Simulation summary

HgPbO3 (R-3c), N substituting for O, 16.7% N by PBEsol => lattice constant a 5.883 Å, lattice constant c 14.54 Å, mean distance from the doped site to its 3 nearest neighbours 2.240 Å, change in volume per atom 1.154 %
In2PSb (R3m), S substituting for P, 1 in 7 by PBE => density of states within about 0.4 eV of the Fermi level 0.121 states/eV per atom
GaIn2As3 (I-4m2, #119), neutral arsenic antisite on the gallium site, 30-atom cell, from the pure elements by MACE-MPA-0 (machine-learned potential) => formation energy 1.50 eV
Li4Si2PN3 (Amm2, #38) by vdW-DF-cx => hole mass (harmonic mean over directions) 0.920 m_e
ordered Ge0.375Si0.625 (Cm, #8), neutral germanium vacancy (site 2 of 3), 32-atom cell by PBEsol => mean outward shift of the defect site's first shell of neighbours -0.324 Å, largest shift of a host atom 0.401 Å
NaSi2N3 (Cmc21, #36) by PBEsol => volume 10.6 Å³ per atom; vs experiment: volume 10.59 Å³/atom (293 K, diffraction)
Ta2MgO6 (Amm2, #38) by r²SCAN => elastic Debye temperature 243.2 K
NbTiBa2O6 (P4/mmm, #123) by PBEsol => lattice constant a 4.027 Å, lattice constant c 8.042 Å
MoW2N3 (Amm2, #38), neutral tungsten vacancy (site 2 of 2), 30-atom cell, from the pure elements by LDA (remark: doubtful: it includes the strain energy of another functional's geometry) => formation energy -1.34 eV
AuPt3 (C2/c, #15), (001) facet, 4.6 Å film by PBE => surface energy 1.57 J/m²
AlGaInN3 (P3m1, #156), lead-on-aluminum substitution (site 1 of 2), 1 in 6 by PBEsol => lattice constant a 3.307 Å, lattice constant c 16.20 Å, mean distance from the doped site to its 4 nearest neighbours 2.302 Å, change in volume per atom 3.426 %
Zr3C2N (P6322, #182) by MACE-MPA-0 (machine-learned potential) => shear modulus (Hill average) 142.5 GPa, Young's modulus (Hill average) 352.5 GPa, highest zone-centre vibration of the computed cell 642.7 cm⁻¹, energy of mixing from ZrN and ZrC in the P63/mmc structure -41.89 meV/atom
NbTi2N3 (I4/mmm, #139), (001) facet, 6.4 Å film by PET-OMAD-S (machine-learned potential) => surface energy 1.34 J/m²
GaInBP3 (P3m1, #156), (11-20) facet, 5.6 Å film by HSEsol => calculated smallest direct gap 0.749 eV
monoclinic ferroelectric SnPS3, neutral tin vacancy (9-fold site), 40-atom cell by rVV10 => mean outward shift of the defect site's first shell of neighbours -0.022 Å, largest shift of a host atom 0.585 Å
Zn3Cd3Se3TeS2 (Cm, #8) by PET-OMat-S (machine-learned potential) => formation energy -0.62 eV per atom
MnAs (Pnma, #62), (001) facet, 11.9 Å film by r²SCAN (remark: doubtful: it includes the strain energy of another functional's geometry) => surface energy 0.77 J/m²
ordered Cd0.5Hg0.5S (P3m1, #156), (11-20) facet, 8.3 Å film by PBEsol => calculated smallest direct gap 1.361 eV
spinel CdIn2O4 (Fd-3m) by PBEsol => shear modulus (Hill average) 41.96 GPa, Young's modulus (Hill average) 114.2 GPa, elastic constant C11 171.1 GPa, elastic constant C12 118.8 GPa, elastic constant C44 57.67 GPa, Poisson's ratio (Hill average) 0.360
PdTa2S4Se2 (C2/m), sheet, 1 layer by PBE+D3(BJ) => formation energy -0.75 eV per atom
hR6-CaSi2, (11-20) facet, 7.7 Å film by r²SCAN => density of states within about 0.2 eV of the Fermi level 0.255 states/eV per atom
NbHf2TiO8 (C2/m, #12) by LDA => shear modulus (Hill average) 98.98 GPa, Young's modulus (Hill average) 261.0 GPa, Poisson's ratio (Hill average) 0.319
ordered HfSTe0.75Se0.25 (Cm, #8) by rev-vdW-DF2 (remark: doubtful: it includes the strain energy of another functional's geometry) => formation energy -1.43 eV per atom
Nb2Ba4O9 (P63/m, #176), lead-on-barium substitution (site 3 of 3), 1 in 8 by MACE-MPA-0 (machine-learned potential) => substitution energy 3.42 eV
ordered Ta0.5Nb1.5VC3 (C2/m, #12), neutral vanadium antisite on the niobium site (site 1 of 2), 36-atom cell by PBEsol => density of states within about 0.4 eV of the Fermi level 0.434 states/eV per atom
Ni2Pt3PdCo2 (Amm2, #38) by EAM (force field) => shear modulus (Hill average) 60.70 GPa, Young's modulus (Hill average) 166.5 GPa, highest zone-centre vibration of the computed cell 253.8 cm⁻¹, energy of mixing from CoPt2Ni and CoPd2Ni in the Cmmm structure 4.644 meV/atom, Poisson's ratio (Hill average) 0.372, longitudinal speed of sound in a polycrystal 4.448 km/s
AlGa2NP2, (010)-oriented film, about 7 Å thick (on the ordered crystal's own axes), with As for the outermost P by SCAN => electron affinity 3.64 eV
rutile SnO2 (P42/mnm), (001) surface, 6.4 Å film by PET-MAD-S 1.6+D3(BJ) (machine-learned potential) => surface energy 2.16 J/m²
TiCo, (110)-oriented film, about 12 Å thick, with Ga for the outermost Ti by PBEsol => work function 4.87 eV
AlTi6SiC4 (P-6m2, #187), neutral carbon vacancy (site 2 of 2), 48-atom cell by r²SCAN => density of states within about 0.4 eV of the Fermi level 0.345 states/eV per atom
NaYF4 (R-3m), (11-20) surface, 5.7 Å film by vdW-DF => surface energy 0.61 J/m²
PbSiC2 (P3m1, #156), (11-20) facet, 6.8 Å film by LDA => ionization energy 4.95 eV